Calculations on In2GaSb3 (space group P3m1) with PET-MAD-S 1.6 (machine-learned potential) (remark: without LO-TO splitting) yield a highest zone-center phonon frequency of 205 cm-1.

With DFT (PBEsol), we obtain for 4H-SiC ([0001] axis strained by -3%, remaining dimensions unchanged) (remark: without LO-TO splitting) a highest zone-center phonon frequency of 955 cm-1. Experiment gives unstrained SiC (3-layer polytype, F-43m) a highest zone-centre phonon of 795 cm⁻¹ (Raman).

Calculations on cubic ZrO2 (at p = 10 GPa) with DFT (PBE) (remark: without LO-TO splitting) yield a highest zone-center phonon frequency of 582 cm-1. Experiment gives ZrO2 (monoclinic, P21/c) at ambient pressure a highest zone-centre phonon of 757 cm⁻¹ (highest Raman-active mode, Raman spectroscopy).

With DFT (r2SCAN), we obtain for ScInO3 (space group P63/mmc) (remark: without LO-TO splitting) a highest zone-center phonon frequency of 652 cm-1.

With DFT (r2SCAN), we obtain for an ultrathin sheet of GaTe (+6% equibiaxial in-plane strain) (remark: without LO-TO splitting) a highest zone-center phonon frequency of 270 cm-1.

Calculations on Pb4SSe3 (space group P4/mmm) with GFN1-xTB (tight binding) (remark: without LO-TO splitting) yield a highest zone-center phonon frequency of 232 cm-1.

With SevenNet-l3i5 (machine-learned potential), we obtain for ordered Hf0.375Ti0.625N (space group P-4m2) (remark: without LO-TO splitting) a highest zone-center phonon frequency of 576 cm-1.

With DFT (PBE), we obtain for ordered Ga0.5Al0.5P (space group P-4m2) (-0.8% uniaxial strain parallel to [100]) (remark: without LO-TO splitting) a highest zone-center phonon frequency of 426 cm-1.

Calculations on GaAlN2 (space group P3m1) with DFT (PBEsol) (remark: without LO-TO splitting) yield a highest zone-center phonon frequency of 700 cm-1.

Calculations on MgBe2P2 (space group P-3m1) ([11-20] axis strained by -2.4%, remaining dimensions unchanged) with DFT (LDA) (remark: without LO-TO splitting) yield a highest zone-center phonon frequency of 560 cm-1.

With PET-OMat-S (machine-learned potential), we obtain for LiAgFeTe2 (space group C2/m) (remark: not the ground state; without LO-TO splitting) a highest zone-center phonon frequency of 351 cm-1.

With DFT (r2SCAN), we obtain for alpha-LiAlO2 (space group R-3m) (-1.5% uniaxial strain along [0001], other dimensions held) (remark: without LO-TO splitting) a highest zone-center phonon frequency of 736 cm-1.

Calculations on SiO2 (space group Fd-3m) with DFT (LDA) (remark: without LO-TO splitting) yield a highest zone-center phonon frequency of 1183 cm-1. When SiO2 (P42/mnm) is measured, the highest zone-centre phonon is 966.2 cm⁻¹ (Raman).

Calculations on ScNbH2 (space group Pmmm) with DFT (PBE) (remark: without LO-TO splitting) yield a highest zone-center phonon frequency of 1406 cm-1.

Calculations on NaCd (space group Pmmn) with DFT (PBEsol) (remark: without LO-TO splitting) yield a highest zone-center phonon frequency of 205 cm-1.

With DFT (PBEsol), we obtain for α-GeTe (space group R3m) (+1% (0001) biaxial strain) (remark: without LO-TO splitting) a highest zone-center phonon frequency of 112 cm-1. Experiment gives unstrained GeTe (rhombohedral, R3m) a highest zone-centre phonon of 140 cm⁻¹ (A1 mode, Raman).

With DFT (PBEsol), we obtain for an ultrathin sheet of BN (+0.75% equibiaxial in-plane strain) (remark: without LO-TO splitting) a highest zone-center phonon frequency of 1325 cm-1.

Calculations on tetragonal WSi2 with DFT (PBE) (remark: without LO-TO splitting) yield a highest zone-center phonon frequency of 436 cm-1. In the lab, WSi2 (I4/mmm) shows a highest zone-centre phonon of 450 cm⁻¹ (film, Raman scattering).

With DFT (r2SCAN), we obtain for tetragonal HfO2 (-1.6% uniaxial strain parallel to [100]) (remark: without LO-TO splitting) a highest zone-center phonon frequency of 687 cm-1. Experimentally, unstrained HfO2 (monoclinic, P21/c) has a highest zone-centre phonon of 774 cm⁻¹ (highest Raman-active mode, Raman spectroscopy).

With r2SCAN+rVV10, we obtain for Ti2ZnSn (space group Pmmm) (remark: without LO-TO splitting) a highest zone-center phonon frequency of 275 cm-1.

Calculations on ordered Ga0.25Al0.75N (space group P-4m2) with PBEsol+D3(BJ) (remark: without LO-TO splitting) yield a highest zone-center phonon frequency of 828 cm-1.

With revPBE, we obtain for 2H-Si (-1.5% (0001) biaxial strain) (remark: without LO-TO splitting) a highest zone-center phonon frequency of 509 cm-1. When unstrained Si (4-layer polytype, P63/mmc) is measured, the highest zone-centre phonon is 516 cm⁻¹ (powder, Raman at room temperature).

Calculations on InGa2PAs2 (space group P3m1) ([11-20] axis strained by +3%, remaining dimensions unchanged) with DFT (PBE) (remark: without LO-TO splitting) yield a highest zone-center phonon frequency of 305 cm-1.

Calculations on ordered Sc0.5Ga0.5N (space group R-3m) (at the lattice parameters of ScInN2) with DFT (PBEsol) (remark: without LO-TO splitting) yield a highest zone-center phonon frequency of 527 cm-1.

Calculations on Sc3Ru2 (space group P63/m) with PET-MAD-S 1.6 (machine-learned potential) (remark: without LO-TO splitting) yield a highest zone-center phonon frequency of 370 cm-1.

Calculations on ScHF (space group F-43m) with SevenNet-0 (machine-learned potential) (remark: without LO-TO splitting) yield a highest zone-center phonon frequency of 542 cm-1.

Calculations on HfGeSi2O8 (space group P3m1) with PET-OMat-S (machine-learned potential) (remark: without LO-TO splitting) yield a highest zone-center phonon frequency of 1183 cm-1.

Calculations on Ba2AgSb (space group Fm-3m) with optB88-vdW (remark: without LO-TO splitting) yield a highest zone-center phonon frequency of 89 cm-1.

Calculations on ScZnAlO4 (space group R3m) (-3% biaxial strain in the (0001) plane) with MACE-MPA-0 (machine-learned potential) (remark: without LO-TO splitting) yield a highest zone-center phonon frequency of 681 cm-1.

With GFN1-xTB (tight binding), we obtain for a sheet of ZrSe2 (remark: without LO-TO splitting) a highest zone-center phonon frequency of 208 cm-1.

With GFN1-xTB (tight binding), we obtain for TiMo3S8 (space group P-6m2) (remark: doubtful: it relaxed to a cell whose proportions differ from the given one's by over 8%; without LO-TO splitting) a highest zone-center phonon frequency of 403 cm-1.

With PET-OMAD-S (machine-learned potential), we obtain for Cu6ZnGe (space group P-6m2) (remark: without LO-TO splitting) a highest zone-center phonon frequency of 241 cm-1.